Simulation summary

We ran B3LYP on ordered In$_{0.75}$Ga$_{0.25}$Se$_{0.75}$S$_{0.25}$ (P3m1, trigonal) and found that its computed widest gap near the Fermi level is 1.598 eV and its computed gap between filled and empty levels is 1.598 eV.
When the (100) surface of Sr2GaSbO6 (I4/m) (11.0 Å film) is calculated with WC (remark: doubtful: it includes the strain energy of another functional's geometry), the surface energy is 1.29 J/m².
When the (001) surface plane of scandium niobate (ScNbO$_4$) (I4$_1$/a, tetragonal) (d$_{slab}$ = 5.3 Å) is calculated with MACE-MPA-0 (machine-learned potential), the surface energy is 0.48 J/m².
When a neutral Ti-on-Zr antisite in ZrTiNO (R3m) (28-atom cell) is calculated with r2SCAN, the mean outward shift of the defect site's first shell of neighbours is -0.067 Å and the largest shift of a host atom is 0.085 Å.
When TiO2(B) (C2/m) is calculated with r2SCAN, the volume is 11.9 Å³ per atom. Experiment gives TiO2 (P42/mnm) a volume of 10.41 Å³/atom (diffraction).
We ran HSE06@PBE on MgTe (F-43m) and found that its computed widest gap near the Fermi level is 3.082 eV and its computed gap between filled and empty levels is 3.082 eV. Experimentally, it has a band gap of 3.5 eV (quoted in the Experimental column of Table 1).
When Fe$_3$Co$_2$Ni(100) (Cmmm, orthorhombic) (d$_{slab}$ = 5.8 Å) is calculated with PBE, the mean distance to the nearest neighbour is 2.427 Å, the distance between the film's outermost nuclei is 4.006 Å and the shortest distance between two atoms is 2.398 Å.
When WSiC$_2$(11-20) (R3m, rhombohedral) (d$_{slab}$ = 4.7 Å) is calculated with r2SCAN (remark: doubtful: it includes the strain energy of another functional's geometry), the surface energy is 2.05 J/m².
We ran LDA on GaBi (P4/nmm) (remark: doubtful: it includes the strain energy of another functional's geometry) and found that its formation energy is 0.07 eV per atom.
When W$_2$Ga$_5$ (P4/mbm, tetragonal) is calculated with PBE (remark: doubtful: it includes the strain energy of another functional's geometry), the formation energy is 0.08 eV per atom.
We ran PBE+D3(BJ) on VAsO5 (Pmn21) and found that its lattice constant a is 3.596 Å, its lattice constant b is 4.674 Å, its lattice constant c is 10.94 Å, its density is 3.716 g/cm³, its mean distance to the nearest neighbour is 1.715 Å and its mean spacing of the layers is 4.674 Å.
We ran PET-MAD-S 1.6 (machine-learned potential) on Rb$_2$PdAgF$_6$ (I4/mmm, tetragonal) and found that its formation energy is -2.15 eV per atom.